Zn4B6O12S (I-43m): theory against experiment

Volume. Calculations give 9.63 Å³/atom with DFT-r2SCAN and 9.57 Å³/atom with r²SCAN+rVV10. Measurements give 9.67 Å³/atom (20 K, diffraction), 9.68 Å³/atom (220 K, diffraction) and 9.68 Å³/atom (300 K, diffraction).